Simulation summary

Q: What does DFT-r2SCAN give for Y2RhGa3 (Cm)?
A: The D(E) averaged from about 0.2 eV below to about 0.2 eV above E_F is 0.555 states/eV per atom.

Q: What does MACE-MPA-0 (machine-learned potential) give for barium peroxide (BaO2) (Immm)?
A: The formation energy from the elements is -1.99 eV atom⁻¹.
Experiment gives BaO2 (I4/mmm) a formation enthalpy of -634.2 kJ/mol (298 K, Kubaschewski thermochemical tables).

Q: What does r2SCAN+D3(BJ) give for Au2Al2Se3S (Pm)?
A: The calculated E_gap is 1.78 eV.

Task: estimate the PET-OMat-S (machine-learned potential) result for In2Ga2NAs3 (R3m).
Answer: V/N 23.6 Å³ per atom

Q: What does DFT-r2SCAN give for Hf2ZrNbN4 (Pmmm)?
A: The density is 10.78 g/cm3, the average distance from each atom to its closest neighbor is 2.246 Å, the lattice constant a is 3.191 Å, the lattice parameter b is 4.514 Å, the lattice parameter c is 6.384 Å and the average distance from the Nb site to its 6 nearest neighbors is 2.258 Å.

Task: estimate the PET-OMat-S (machine-learned potential) result for Sc3Ni2Zn (P4/mmm) (-2.4% biaxial strain in the (100) plane).
Answer: V/N 16.4 Å³ per atom

Task: estimate the DFT-HSE06 result for Ta6O (C2/m).
Answer: V/N 16.2 Å³ per atom

Task: estimate the SOGGA result for CdMg3ZnS2Te3 (Cm).
Answer: V/N 27.6 Å³ per atom

Task: estimate the HSEsol result for Ti4AuInN2 (P-6m2).
Answer: calculated E_gap 0.00 eV

Q: What does DFT-PBEsol give for BaRh3B2 (P6/mmm)?
A: The bulk modulus B_0 is 195 GPa.

Task: estimate the DFT-PBEsol result for LaFe2Si (R-3m).
Answer: formation energy from the elements -0.38 eV atom⁻¹

Task: estimate the DFT-r2SCAN result for In3AlAs2Sb2 (P3m1) (+2% uniaxial strain along [0001]).
Answer: average lateral strain -0.424 %

Q: What does optPBE-vdW give for BaGaSi (Pmmm)?
A: The D(E) averaged from about 0.2 eV below to about 0.2 eV above E_F is 0.492 states/eV per atom.

Q: What does r2SCAN+SOC give for MgHg2ZnTe4 (P3m1) (remark: doubtful: the gap is so narrow that the bands may be inverted)?
A: The electron effective mass is 0.04 m0.

Task: estimate the DFT-PBEsol result for potassium tetrathiophosphate (K3PS4) (I-43m).
Answer: electron effective mass 0.71 m0

Task: estimate the DFT-HSE06 result for Co2SbAsSe2 (P21) (on the lattice of Co2SbAsS2).
Answer: average distance from each atom to its closest neighbor 2.335 Å and average distance from the Se site to its 4 nearest neighbors 2.368 Å

Task: estimate the WC result for Ga2AlAsSb2 (I-4m2) (uniaxial [110] strain of -3%).
Answer: D(E) averaged from about 0.2 eV below to about 0.2 eV above E_F 0.363 states/eV per atom

Task: estimate the HISS result for SrCaAl4Pt2Pb2 (Amm2).
Answer: D(E) averaged from about 0.4 eV below to about 0.4 eV above E_F 0.270 states/eV per atom, polycrystalline shear modulus in the Voigt-Reuss-Hill approximation 35.84 GPa, VRH Young's modulus 92.73 GPa, highest phonon frequency at q = 0 for the cell used in the calculation 345.5 cm⁻¹, excess enthalpy over a mechanical mixture of I4mm SrAl2PtPb and I4mm CaAl2PtPb 4.742 meV atom⁻¹ and Hill-averaged Poisson ratio 0.294

Task: estimate the HISS result for Ge4SSe2Te (C2/m).
Answer: calculated lowest direct bandgap 0.582 eV

Q: What does PET-OMat-S (machine-learned potential) give for Ba2Sr2In3GaAl4 (I4mm)?
A: The bulk modulus B_0 is 30 GPa.

Task: estimate the WC result for Al6P5As (C222) (+2.4% uniaxial strain along [010]).
Answer: calculated lowest direct bandgap 1.298 eV

Q: What does MACE-MPA-0 (machine-learned potential) give for SrPb3O4 (I4mm)?
A: The V/N is 22.5 Å³ per atom.

Q: What does vdW-DF2 give for CaAg2Se2 (P-3m1)?
A: The frequency of the lowest Γ-point optical mode (negative values denote imaginary frequencies) is 50.82 cm⁻¹.

Task: estimate the DFT-r2SCAN result for MgYScHfO6 (R3).
Answer: V/N 12.1 Å³ per atom

Q: What does DFT-r2SCAN give for Ti4N5 (I4/m)?
A: The V/N is 10.2 Å³ per atom.

Q: What does evGW0@r2SCAN give for Zn2CdHgS3Se (Pm) (+2.4% biaxial strain in the (001) plane)?
A: The calculated E_gap is 1.57 eV.

Q: What does DFT-r2SCAN give for TaNbWRu3 (Pm)?
A: The lattice constant a is 4.535 Å, the lattice parameter b is 3.031 Å, the lattice parameter c is 6.933 Å, the density is 13.63 g/cm3, the average distance from each atom to its closest neighbor is 2.610 Å and the lattice parameter β (conventional cell) is 103.4 degrees.

Task: estimate the PET-OMat-S (machine-learned potential) result for ZrNi3Si2 (P6/mmm).
Answer: formation energy from the elements -0.67 eV atom⁻¹

Q: What does DFT-PBEsol give for PbB2HfO6 (R-3)?
A: The second-order elastic constant C13 is 82.77 GPa, the second-order elastic constant C33 is 108.5 GPa, the second-order elastic constant C44 is 35.79 GPa, the Hill-averaged Poisson ratio is 0.317, the longitudinal sound velocity v_l (polycrystalline) is 5.086 km/s and the transverse wave speed c_T in a polycrystalline solid is 2.631 km/s.

Task: estimate the optB88-vdW result for LiZn2InSe4 (I-42m).
Answer: calculated lowest direct bandgap 1.359 eV

Task: estimate the rVV10 result for Bi2OS2 (P4/nmm) ((110) biaxial strain, ε = +3%) (remark: without LO-TO splitting).
Answer: highest-frequency Γ mode without LO–TO splitting 432 cm⁻¹

Q: What does OFR2 give for CdLa3O (Pm-3m) (+2% [110] uniaxial strain, lateral dimensions fixed) (remark: doubtful)?
A: The D(E) averaged from about 0.2 eV below to about 0.2 eV above E_F is 0.670 states/eV per atom.